Computed values

orthorhombic sodium wolframate (Na2WO4) (Cmcm, #63); PET-OMat-S (machine-learned potential) (remark: without LO-TO splitting); maximum zone-center phonon frequency (no LO-TO splitting): 884 cm⁻¹ [lab value: Na2WO4 (cubic spinel, Fd-3m): highest zone-centre phonon 930 cm⁻¹ (ceramic, Raman spectroscopy)]
trigonal Co2PdNi3 (P3m1, #156), (0001) biaxial strain, ε = -1.5%; GGA-PBEsol; magnetic moment per atom: 0.92 μB per atom
tetragonal La3Ni2B2N3 (I4/mmm, #139), +2.4% (001) biaxial strain, out-of-plane dimension fixed; rSCAN; DOS within ~0.2 eV of E_F: 0.342 states/eV per atom
wurtzite cadmium(II) telluride, +0.5% [1-100] uniaxial strain; PBE0@PBE; calculated band gap: 2.23 eV [lab value: CdTe (P63mc): band gap 1.47 eV (film, UV-Vis absorption)]
tetragonal PNbS4 (I-4, #82); r²SCAN; calculated band gap: 0.00 eV
Pb3Ge2Sn (P3m1); GGA-PBEsol; ρ: 7.319 g/cm^3; average distance from each atom to its closest neighbor: 2.709 Å; length of lattice vector a: 4.507 Å; lattice constant c: 11.42 Å; avg. NN distance at the Pb site (4 neighbors): 2.892 Å
4H-carborundum, (0001) biaxial strain, ε = -2.4%; GGA-PBE; static dielectric constant κ: 10.3 [lab value: unstrained SiC (4H, P63mc): static permittivity 9.7 (300 K)]
MgZn2O3 (P3m1), P3m1 order with 33% unlike pairs; GGA-PBEsol; cell volume per atom: 11.9 Å3/atom
hexagonal LaPd2Si3 (P6/mmm, #191); GGA-PBEsol; cell volume per atom: 16.9 Å3/atom
AgCu2In (F-43m); GGA-PBEsol; cell volume per atom: 15.1 Å3/atom
half-Heusler lithium zinc phosphide, +2.25% [110] uniaxial strain; GGA-PBEsol; cell volume per atom: 15.4 Å3/atom [lab value: unstrained LiZnP (F-43m): volume 16.08 Å³/atom (diffraction)]
trigonal ordered Mg0.25Cd0.25Zn0.5S (P3m1, #156), (0001) biaxial strain, ε = -1%; HSE; calculated band gap: 2.64 eV
monoclinic nickel hexathiohypodiphosphate (NiPS3) (C2/m, #12), (001) biaxial strain, ε = -0.75%; LDA+U; largest atomic spin magnetic moment: 1.490 Bohr magnetons [lab value: unstrained NiPS3 (monoclinic layered honeycomb, C2/m): ordered moment 1.05 μB (for Ni, quoted from earlier experiment)]
ZrMnCoAl (F-43m); rSCAN; magnetic moment per atom: 1.25 μB per atom
hexagonal ordered W0.5Mo0.5O2 (P-6m2, #187), (0001) biaxial strain, ε = -2%; GGA-PBEsol; CBM effective mass: 0.66 m0
rhombohedral K4CuP2 (R-3m, #166); GGA-PBEsol; DOS within ~0.2 eV of E_F: 0.553 states/eV per atom; spin polarisation near the Fermi level: -47.13 %; largest atomic spin magnetic moment: 0.154 Bohr magnetons
hexagonal Co4MgPb (P-6m2, #187), under 10 GPa pressure; GGA-PBEsol; DOS within ~0.2 eV of E_F: 1.669 states/eV per atom; spin polarisation near the Fermi level: -63.04 %; largest atomic spin magnetic moment: 1.333 Bohr magnetons
orthorhombic IrAg2NiAl4 (Pmm2, #25); GGA-PBE (remark: doubtful: it includes the strain energy of another functional's geometry); ΔH_f: -0.38 eV/atom
orthorhombic Cd2SnSe2Te (Imm2, #44); PET-OMat-S (machine-learned potential) (remark: without LO-TO splitting); maximum zone-center phonon frequency (no LO-TO splitting): 122 cm⁻¹
tetragonal AgReS4 (I41/amd, #141); GGA-PBE; ΔH_f: 0.01 eV/atom
tetragonal YCoGa5 (P4/mmm, #123), (001) biaxial strain, ε = +1.5%; GGA-PBE; DOS within ~0.2 eV of E_F: 0.313 states/eV per atom; total energy per atom referenced to zero strain: 3.793 meV/atom; avg. in-plane stress (+ = tension): 2.442 GPa
WZrS4, sheet, uniaxial strain of +1% in the sheet plane, transverse to the shortest primitive vector; r²SCAN; work function φ: 6.23 eV
trigonal strontium tin oxide (SrSnO3) (P3m1, #156); SCAN (remark: doubtful: it includes the strain energy of another functional's geometry); ΔH_f: -2.14 eV/atom
cubic caesium germanium bromide; SCAN; cell volume per atom: 34.0 Å3/atom
6H-germanium carbide, initial structure: P63mc, variant 2; GFN1-xTB (tight binding); cell volume per atom: 12.4 Å3/atom
zinc-blende HgSe (F-43m); GGA-PBEsol; cell volume per atom: 29.0 Å3/atom [lab value: volume 27.98 Å³/atom (diffraction)]
tetragonal distrontium rhodate (Sr2RhO4) (I4/mmm, #139); WC; DOS within ~0.2 eV of E_F: 0.438 states/eV per atom; spin polarisation near the Fermi level: -38.84 %; largest atomic spin magnetic moment: 0.531 Bohr magnetons
rhombohedral boric oxide (B2O3) (R-3c, #167), (0001) biaxial strain, ε = +1%; DFT-LDA; calculated direct band gap: 4.569 eV
hexagonal WVN2 (P63/mmc, #194), +3.6% [11-20] uniaxial strain; GGA-PBE; cell volume per atom: 9.7 Å3/atom
tetragonal ordered AgGa1.5Al1.5 (P-4m2, #115); PET-MAD-S 1.6 (machine-learned potential); Voigt–Reuss–Hill shear modulus: 12.27 GPa; E_Hill: 35.07 GPa; stiffness matrix element C11: 120.1 GPa; stiffness matrix element C12: 65.44 GPa; stiffness matrix element C13: 63.98 GPa; stiffness matrix element C33: 114.1 GPa
orthorhombic ordered Sc0.75Al0.25N (Cmmm, #65), uniaxial ε_[001] = +2%, ε_⊥ = 0; GGA-PBE; total energy per atom referenced to zero strain: 5.667 meV/atom; uniaxial stress σ (positive in tension): 8.123 GPa
orthorhombic ordered Hf0.25Zr0.75Si (Pmm2, #25); GGA-PBE; ΔH_f: -0.54 eV/atom